* InAlSb<sub>2</sub>(11-20) slab [No. 156], 4.5 Å film: PBE0@PBE computed minimum vertical band gap 2.733 eV
* TiSiN<sub>2</sub>O [No. 9]: HSE06 hybrid DFT computed minimum vertical band gap 3.817 eV
* beta-Nb<sub>3</sub>Br<sub>8</sub>, isolated sheet, 2 layers: HSE06@PBE computed minimum vertical band gap 0.323 eV; vs experiment: bulk Nb3Br8 (layer-dimerized low-temperature phase, R-3m): optical gap = 0.37 eV (single crystal, FTIR transmission spectroscopy)
* AgCuS(010) slab [No. 62], 5.9 Å film: DFT (PBEsol) computed minimum vertical band gap 1.640 eV; vs experiment: bulk AgCuS (room-temperature orthorhombic (beta), Cmc21): band gap = 0.9 eV (optical diffuse reflectance)
* cubic ZrOS(001) slab, 11.4 Å film: HSE06@PBE computed minimum vertical band gap 3.209 eV
* InN(110) slab [No. 216], 7.1 Å film: r2SCAN meta-GGA computed minimum vertical band gap 0.808 eV; vs experiment: bulk InN (zincblende, F-43m): band gap = 0.61 eV (direct)
* Hf<sub>2</sub>S<sub>3</sub>Se [No. 8], isolated sheet, 1 layer: PBE0@PBE computed minimum vertical band gap 2.594 eV
* MgO [Fm-3m], (110) surface, 4.5 Å film: rev-vdW-DF2 computed minimum vertical band gap 1.082 eV; vs experiment: bulk MgO (Fm-3m): band gap = 7.8 eV (direct)
* HfZrTi<sub>2</sub>O<sub>8</sub> [No. 44]: HSE03 computed minimum vertical band gap 3.797 eV
* In<sub>3</sub>Se<sub>2</sub>S [No. 8], isolated sheet, 1 layer: HSE06@PBE computed minimum vertical band gap 2.470 eV
* Cd<sub>2</sub>SeTe(11-20) slab [No. 156], 8.9 Å film: HSE06@PBE computed minimum vertical band gap 2.227 eV
* NaBiS<sub>2</sub> [No. 166]: HSE06@PBE computed minimum vertical band gap 2.249 eV; vs experiment: NaBiS2 (alloy, Fm-3m): band gap = 1.4 eV (nanostructure, optical absorption)
* BP [P-6m2]: HSE06@PBE computed minimum vertical band gap 1.244 eV; vs experiment: BP (F-43m): smallest direct gap = 4.25 eV (film, photo- and electroreflectance)
* TiSiC<sub>2</sub>(11-20) slab [No. 156], 6.5 Å film: HSE06 hybrid DFT computed minimum vertical band gap 1.656 eV
* Na<sub>2</sub>PtO<sub>2</sub>(010) slab [No. 71], 4.6 Å film: HSE06@PBE (remark: doubtful: the step to a band edge, which was taken from another method's bands, may not hold here) computed minimum vertical band gap 1.523 eV
* CuSi<sub>2</sub>N<sub>3</sub>(110) slab [No. 36], 4.7 Å film: GLLB-SC computed minimum vertical band gap 5.083 eV
* La<sub>3</sub>YO<sub>6</sub> [No. 156]: r2SCANh computed minimum vertical band gap 5.237 eV
* Ge<sub>2</sub>SSe [No. 11], isolated sheet, 2 layers: rev-vdW-DF2 computed minimum vertical band gap 1.284 eV; vs experiment: bulk Ge2SSe (alloy, Pnma): smallest direct gap = 1.38 eV (polarised absorption and photoreflectance)
* CaCdF<sub>4</sub>(100) slab [No. 59], 5.8 Å film: PBE+D3 computed minimum vertical band gap 3.609 eV
* In<sub>2</sub>SeS [No. 160], isolated sheet, 1 layer: HSE06@PBE computed minimum vertical band gap 2.530 eV
* WMoO<sub>6</sub> [No. 31], isolated sheet, 1 layer: HSE06@PBE computed minimum vertical band gap 3.704 eV
* AlBN<sub>2</sub>(11-20) slab [No. 160], 14.2 Å film: HSE06 hybrid DFT (remark: doubtful: the cells may differ in a second way, such as a distortion that only some of them made, so their differences needn't come from the stated change) computed minimum vertical band gap 3.546 eV
* CdHgS<sub>2</sub>(11-20) slab [No. 160], 4.2 Å film: HSE06 hybrid DFT computed minimum vertical band gap 2.525 eV
* HfO2 [P42/nmc], (100) surface, 3.6 Å film: HSE06@PBE computed minimum vertical band gap 5.694 eV; vs experiment: bulk HfO2 (phase not stated): smallest direct gap = 5.9 eV
* TaNbO5 [P21/m], (010) surface, 7.7 Å film: HSE06@PBE computed minimum vertical band gap 5.041 eV
* GeSi2 [Imm2], (010) surface, 5.9 Å film, hydrogen-capped: HSE06@PBE computed minimum vertical band gap 2.169 eV
* InAs, (110)-oriented film, about 9 Å thick: WC computed minimum vertical band gap 0.959 eV
* Bi<sub>2</sub>Te<sub>2</sub>Se [No. 166], isolated sheet, 2 layers: HSE06@PBE computed minimum vertical band gap 0.813 eV; vs experiment: bulk Bi2Te2Se (kawazulite, rhombohedral tetradymite-type, R-3m): band gap = 0.3 eV (single crystal, 295 K, infrared reflectance with Kramers-Kronig analysis)
* ferroelectric LiTaO3 [R3c], (11-20) surface, 5.1 Å film: HSE06@PBE computed minimum vertical band gap 5.675 eV; vs experiment: bulk LiTaO3 (R3c): smallest direct gap = 4.9 eV (298 K)
* InGaPSb(11-20) slab [No. 160], 6.4 Å film: DFT (PBE) computed minimum vertical band gap 0.345 eV
* InGaS2 [P63mc], sheet, 3 layers: optB88-vdW computed minimum vertical band gap 1.175 eV
* Sn<sub>3</sub>GeSSe<sub>7</sub> [No. 6]: MS2 computed minimum vertical band gap 0.481 eV